{"formula": "In3Sb4Se3", "sg": "P-3m1", "xc": "DFT-r2SCAN", "net moment [μB per atom]": 0.00}
{"formula": "BiSe2", "sg": "C2/m", "xc": "optB86b-vdW", "energy of formation [eV per atom]": -0.30}
{"formula": "Rh3GaSb", "sg": "P-6m2", "xc": "DFT-r2SCAN", "energy of formation [eV per atom]": -0.39}
{"formula": "CaCu4Zn5In2", "sg": "P4/mbm", "xc": "DFT-r2SCAN", "volume [Å³ per atom]": 15.6}
{"formula": "Dy2O2(CN2)", "sg": "P-3m1", "xc": "DFT-r2SCAN", "electronic permittivity by r2SCAN": 3.84}
{"formula": "Ba2Sr2ZrW3O6N6", "sg": "C2", "xc": "DFT-HSE06", "calculated band gap [eV]": 1.64}
{"formula": "Ba2AgO3", "sg": "Immm", "case": "(110)-oriented surface", "xc": "r2SCAN+rVV10", "surface energy [J/m²]": 0.69}
{"formula": "Ba16LaBi8In7O48", "sg": "Fm-3m", "xc": "r2SCANh", "calculated band gap [eV]": 1.45}
{"formula": "Zn(OH)F", "sg": "Pnma", "xc": "DFT-r2SCAN", "volume [Å³ per atom]": 9.3, "measured": "volume 9.38 Å³/atom (diffraction)"}
{"formula": "lithium aluminum disulfide", "sg": "R-3m", "xc": "DFT-HSE06", "calculated least direct gap [eV]": 4.08}
{"formula": "Mn4Ta2O9", "sg": "P-3c1", "xc": "r2SCAN+U", "volume [Å³ per atom]": 11.7}
{"formula": "Co6Ir4Zn2Ga7Al", "sg": "C2/m", "xc": "DFT-PBEsol", "energy of formation [eV per atom]": -0.36}
{"formula": "Ca4Mg2OsO4", "sg": "I4/mmm", "xc": "r2SCAN+rVV10", "volume [Å³ per atom]": 14.4}
{"formula": "delafossite copper indium oxide", "sg": "R-3m", "xc": "DFT-r2SCAN", "volume [Å³ per atom]": 13.7, "measured": "volume 13.60 Å³/atom (diffraction)"}
{"formula": "CsBeVO4", "sg": "F-43m", "xc": "DFT-r2SCAN", "bulk modulus [GPa]": 96}
{"formula": "GaVI3", "sg": "R3c", "xc": "r2SCAN+rVV10", "energy of formation [eV per atom]": -0.52}
{"formula": "Li2CaOS", "sg": "P63/mmc", "case": "(0001) surface", "xc": "band alignment in G0W0 (on r2SCAN's bands)", "remark": "from the mean of two faces 0.7 eV apart; about 0.6 eV more on a face of like energy", "ionisation energy by G0W0 at the most stable face [eV]": 5.90, "electron affinity by G0W0 at the most stable face [eV]": -0.04}
{"formula": "SrIrSi4", "sg": "Pmma", "xc": "DFT-PBEsol", "density [g/cm³]": 6.14, "energy above competing phases [meV/atom]": 245, "states at Fermi level [per eV per atom]": 0.37}
{"formula": "vanadium pentoxide", "sg": "P4/n", "xc": "r2SCAN+U+rVV10", "shear modulus [GPa]": 38, "Young's modulus [GPa]": 86}
{"formula": "BaHfSi3O9", "sg": "P63", "xc": "DFT-HSE06", "calculated least direct gap [eV]": 6.91}
{"formula": "niobium(III) oxide", "sg": "P4/mmm", "xc": "DFT-r2SCAN", "energy of formation [eV per atom]": -2.46}
{"formula": "Li2Ca2Sn2Te5", "sg": "P-3m1", "xc": "r2SCAN+rVV10", "bulk modulus [GPa]": 40}
{"formula": "Mg16Pt9", "sg": "F-43m", "xc": "DFT-r2SCAN", "net moment [μB per atom]": 0.00}
{"formula": "CoGeSb", "sg": "P21/c", "case": "(021)-oriented surface", "xc": "DFT-r2SCAN", "surface energy [J/m²]": 0.90}